DFT results

- CaSiO₂S [P4mm, no. 99]: RPA@r2SCAN ΔH_f -2.48 eV per atom
- LaNiSb [F4̄3m, no. 216]: PET-OMat-S (machine-learned potential) lowest q = 0 optical phonon frequency ν_opt (minus sign if imaginary) 117.4 cm^-1
- Rh₅Cu [P4/mmm, no. 123], at 8 GPa: r2SCAN meta-GGA atomic volume 13.0 Å^3/atom
- Na₂CuAsS₄ [I4̄2m, no. 121]: PBEsol+U theoretical min. direct gap 1.048 eV
- ZrCuGa₂ [P4/mmm, no. 123], at 1.5 GPa: HISS lowest q = 0 optical phonon frequency ν_opt (minus sign if imaginary) 96.78 cm^-1
- CaZnO₂ [P4̄m2, no. 115]: GGA-PBEsol ε(0) 11.3
- Ba₂Cd₂O₂SeTe [P3m1, no. 156], on the lattice of Ba2Zn2O2SeTe: HISS theoretical bandgap 2.24 eV
- ZnPbBiSb [Cc, no. 9]: HSE06 hybrid DFT ΔH_f 0.04 eV per atom
- V₂MoO₈ [Cmm2, no. 35]: GGA-PBEsol atomic volume 12.9 Å^3/atom [lab value: volume = 13.18 Å³/atom (diffraction)]
- ScAlNAs [R3m, no. 160]: PET-OMat-S (machine-learned potential) ΔH_f -0.78 eV per atom
- B3 beryllium monosulfide, +1% biaxial strain in the (110) plane: PET-OMat-S (machine-learned potential) energy relative to the unstrained structure 1.947 meV/atom, mean in-plane stress (negative in compression) 2.098 GPa
- TaNbCo₄Al₆ [I4/mmm, no. 139]: GGA-PBEsol compression modulus 179 GPa